First-principles data

[r2SCAN] Mo24Si7P (No. 204): calculated bandgap = 0.00 eV
[r2SCAN] ZrTi2Al (No. 38): calculated bandgap = 0.00 eV
[HSE06] TiSn7O16 (No. 71): calculated bandgap = 3.37 eV
[DD-r²SCANH with spin-orbit coupling] Mg2Cd2Te3Se (P-4m2): calculated bandgap = 2.34 eV
[an optimally tuned hybrid with spin-orbit coupling] CdAl4Sb4S (No. 160): calculated bandgap = 1.42 eV
[HSE06] RbInO (No. 12): calculated bandgap = 1.17 eV
[r²SCAN+rVV10] SrAs2O6 (No. 162): calculated bandgap = 4.43 eV
[HSE06] scandium oxybromide (ScOBr) (No. 59): calculated bandgap = 4.80 eV
[DD-r²SCANH with spin-orbit coupling] Y2Ge3O9 (No. 176): calculated bandgap = 7.05 eV
[HSE06] Ca5BC4Cl3 (No. 63): calculated bandgap = 1.37 eV
[G0W0 with spin-orbit coupling] ordered Mg0.25Zn0.75Te (No. 115): calculated bandgap = 2.57 eV [lab value: Mg0.25Zn0.75Te (alloy, F-43m): band gap = 2.4 eV (UV-vis-NIR transmittance)]
[HSE06] Hf15VO32 (P1): calculated bandgap = 3.14 eV
[DD-r²SCANH with spin-orbit coupling] CsSnSe3 (No. 2): calculated bandgap = 2.31 eV
[rev-vdW-DF2] Ge3As2P (C2/m): calculated bandgap = 0.32 eV
[HSE06] Ba2CaO3 (No. 164): calculated bandgap = 3.66 eV
[HSE06] Ga2Si2O7 (No. 14): calculated bandgap = 5.85 eV
[an optimally tuned hybrid] Mg2Si (Fm-3m): calculated bandgap = 0.55 eV [lab value: band gap = 0.77 eV (antifluorite, 0 K, indirect)]
[r²SCAN+rVV10] URuSb2 (No. 129): calculated bandgap = 0.00 eV
[HSE06] YSeS (No. 71): calculated bandgap = 1.25 eV
[HSE06] AgZn2InS4 (No. 121): calculated bandgap = 2.18 eV [lab value: Ag0.5In0.5ZnS2 (alloy): optical gap = 1.95 eV (solid solution of ZnS and AgInS2)]
[r2SCAN] Fe8Ni (No. 12): calculated bandgap = 0.00 eV
[HSE06] Y3InO6 (No. 206): calculated bandgap = 3.99 eV [lab value: Y1.5In0.5O3 (alloy, Ia-3): band gap = 4.7 eV (film, UV-vis transmission)]
[r2SCAN] W5Si3-type pentavanadium trisilicide: calculated bandgap = 0.00 eV [lab value: band gap = 0 eV (metallic, no gap)]
[r2SCAN] Zr12Cu12P (F-43m), no spin: calculated bandgap = 0.00 eV